{"formula": "MgLaYO4", "sg": "I4mm", "xc": "B3LYP", "calculated band gap [eV]": 4.6}
{"formula": "FeMoAs2", "sg": "Pmn21", "case": "-1.5% biaxial strain in the (100) plane", "xc": "DFT-PBE", "magnetic moment [μB/atom]": 0.5}
{"formula": "La4AgAlSn2", "sg": "C2/m", "xc": "DFT-PBEsol", "density [g/cm³]": 7.133, "mean distance to the nearest neighbour [Å]": 3.030, "lattice constant a [Å]": 7.920, "lattice constant b [Å]": 9.479, "lattice constant c [Å]": 5.755, "β of the conventional cell [°]": 90.50}
{"formula": "Sc5In2N7", "sg": "C2/m", "case": "(001)-plane biaxial strain: -2.25%", "xc": "DFT-r2SCAN", "longest distance from N to its first shell of neighbours [Å]": 2.328, "strain normal to the (001) plane [%]": 1.299}
{"formula": "VWS3Te", "sg": "P3m1", "case": "at the lattice parameters of TaWS3Te", "xc": "PBE+D3(BJ)", "magnetic moment [μB/atom]": 0.1}
{"formula": "CoNiB2", "sg": "P4/mmm", "xc": "DFT (LDA)", "magnetic moment [μB/atom]": 0.1}
{"formula": "MgMn6Sn6", "sg": "P6/mmm", "case": "(0001)-plane biaxial strain: -1%", "xc": "DFT-PBEsol", "density of states within about 0.4 eV of the Fermi level [states/eV per atom]": 0.609, "spin polarisation near the Fermi level [%]": -27.42, "largest spin moment on one atom [μB]": 2.276, "energy relative to the unstrained cell [meV/atom]": 3.150, "mean in-plane stress, positive in tension [GPa]": -2.856, "expt.": "unstrained MgMn6Sn6 (P6/mmm): ordered moment = 2.32 μB (powder, for Mn, 2 K, neutron diffraction)"}
{"formula": "CoCu3", "sg": "Pmmm", "xc": "DFT (LDA)", "volume [Å³/atom]": 11}
{"formula": "CsHgIBr2", "sg": "P4/mmm", "xc": "DFT-r2SCAN", "formation energy [eV/atom]": -1.2}
{"formula": "Sr3P2As4I4", "sg": "P3m1", "xc": "DFT-PBE", "volume [Å³/atom]": 37}
{"formula": "L12 NbCo3", "sg": "Pm-3m", "xc": "MACE-MPA-0 (machine-learned potential)", "volume [Å³/atom]": 12}
{"formula": "C54 titanium disilicide", "case": "(010)-plane biaxial strain: -1.6%", "xc": "DFT-PBE", "lattice constant a [Å]": 4.729, "lattice constant b [Å]": 8.290, "lattice constant c [Å]": 8.420, "density [g/cm³]": 4.187, "mean distance to the nearest neighbour [Å]": 2.504, "shortest distance from Ti to its first shell of neighbours [Å]": 2.519, "expt.": "TiSi2 (Fddd): a = 4.8, b = 8.268, c = 8.552 Å (diffraction, on the paper's own axes); unstrained TiSi2 (orthorhombic, Fddd): density = 4.15 g/cm³"}
{"formula": "ZrSi5N8", "sg": "I-4", "xc": "HSE06@PBE", "calculated band gap [eV]": 4.7}
{"formula": "In2Ga3P5", "sg": "R3m", "xc": "DFT-PBEsol", "volume [Å³/atom]": 22}
{"formula": "ZrSn3O8", "sg": "P2", "xc": "DFT-PBE", "calculated band gap [eV]": 2.1}
{"formula": "PbHg5S3Se3", "sg": "Cm", "xc": "PET-MAD-S 1.6+D3(BJ) (machine-learned potential)", "formation energy [eV/atom]": -0.3}